At the r²SCAN level, Al$_{2}$Mn$_{5}$C$_{3}$ in R$\bar{3}$m, #166 shows a density ρ of 5.606 g/cm³, an average nearest-neighbor distance of 2.115 Å, a unit-cell edge length a of 2.875 Å, a unit-cell parameter c of 45.28 Å and a mean first-shell distance at the Mn site of 2.002 Å.

According to r²SCAN, LaAgGe₂Al in I4̄m2 has a density ρ of 6.694 g/cm³, an average nearest-neighbor distance of 2.764 Å, a unit-cell edge length a of 4.208 Å, a unit-cell parameter c of 11.74 Å and an average nearest-neighbor distance at the 5-coordinate Ge site of 2.651 Å.

According to PBEsol, FeIr3 in Pm-3m (+0.75% biaxial strain in the (111) plane) has a density ρ of 19.40 g/cm³, an average nearest-neighbor distance of 2.665 Å, a distance from iron to the closest atom in its first coordination shell of 2.665 Å, a distance from Fe to its farthest first-shell neighbor of 2.685 Å and a strain perpendicular to the (111) plane of -0.340 %. In the lab, unstrained FeIr3 (chengdeite, Pm-3m) shows a density of 19.3 g/cm³ (X-ray density).

According to PBEsol, In2Au4SbBi in Cmme has a density ρ of 12.18 g/cm³, an average nearest-neighbor distance of 2.805 Å, a unit-cell edge length a of 8.339 Å, a b of 11.34 Å and a unit-cell parameter c of 7.775 Å.

According to PBEsol, SnGd$_{4}$PTe$_{2}$ in Imma, #74 (C2/m order with 46% unlike pairs) has a density ρ of 7.767 g/cm³, an average nearest-neighbor distance of 2.953 Å, a unit-cell edge length a of 8.487 Å, a b of 8.610 Å and a unit-cell parameter c of 12.10 Å.

At the r²SCAN level, Mg3CdHf4Pd6 in Pm shows a density ρ of 9.736 g/cm³, an average nearest-neighbor distance of 2.735 Å, a unit-cell edge length a of 7.775 Å, a b of 4.547 Å, a unit-cell parameter c of 7.891 Å and an interaxial angle β in the conventional cell of 109.9 degrees.

According to PBEsol, Pd$_{5}$Co in Cmmm, #65 has a density ρ of 11.69 g/cm³, an average nearest-neighbor distance of 2.669 Å, a unit-cell edge length a of 3.805 Å, a b of 11.49 Å, a unit-cell parameter c of 3.839 Å and an average nearest-neighbor distance at the 12-coordinate Pd site of 2.709 Å.

At the PBEsol level, AuGeSb in P213 shows a density ρ of 9.934 g/cm³, an average nearest-neighbor distance of 2.622 Å, a unit-cell edge length a of 6.396 Å and an average nearest-neighbor distance at the 4-coordinate Ge site of 2.614 Å.

At the PBEsol level, InPdMn$_{2}$ in F$\bar{4}$3m, #216 shows a density ρ of 9.021 g/cm³, an average nearest-neighbor distance of 2.705 Å, a unit-cell edge length a of 6.247 Å and an average nearest-neighbor distance at the 8-coordinate Pd site of 2.705 Å. Experimentally, it has a = 6.399 Å (polycrystal, 295 K, X-ray diffraction).

According to r²SCAN, Hf2Si3Ge in Amm2 has a density ρ of 8.585 g/cm³, an average nearest-neighbor distance of 2.592 Å, a unit-cell edge length a of 3.662 Å, a b of 3.680 Å, a unit-cell parameter c of 14.75 Å and an average nearest-neighbor distance at the 10-coordinate Hf site of 2.805 Å.

According to PBEsol, Pb$_{2}$CN$_{2}$Cl$_{2}$ in C2/m, #12 has a density ρ of 5.991 g/cm³, an average nearest-neighbor distance of 2.087 Å, a unit-cell edge length a of 9.675 Å, a b of 4.107 Å, a unit-cell parameter c of 7.407 Å and an interaxial angle β in the conventional cell of 98.30 degrees.

According to HSE06, MgCdZnSnS4 in I-4 has a density ρ of 3.724 g/cm³, an average nearest-neighbor distance of 2.452 Å, a unit-cell edge length a of 5.962 Å, a unit-cell parameter c of 11.27 Å and an average nearest-neighbor distance at the 4-coordinate Sn site of 2.786 Å.

At the r²SCAN level, HgKRbSb in P$\bar{6}$m2, #187 shows a density ρ of 4.772 g/cm³, an average nearest-neighbor distance of 3.435 Å, a unit-cell edge length a of 5.634 Å, a unit-cell parameter c of 11.32 Å and an average nearest-neighbor distance at the 3-coordinate Hg site of 3.253 Å.

At the rev-vdW-DF2 level, WMoS$_{3}$Se in R3m, #160 shows a density ρ of 6.804 g/cm³, an average nearest-neighbor distance of 2.436 Å, a unit-cell edge length a of 3.203 Å, a unit-cell parameter c of 37.48 Å and an average nearest-neighbor distance at the 6-coordinate Mo site of 2.468 Å.

At the HSE06 level, Pb4HgS5 in I4 shows a density ρ of 7.662 g/cm³, a unit-cell edge length a of 9.257 Å and a unit-cell parameter c of 6.017 Å.

According to r²SCAN, NbGaCN in P$\bar{6}$m2, #187 has a density ρ of 7.400 g/cm³, an average nearest-neighbor distance of 2.149 Å, a unit-cell edge length a of 3.057 Å, a unit-cell parameter c of 10.46 Å and an average nearest-neighbor distance at the 6-coordinate Ga site of 2.185 Å.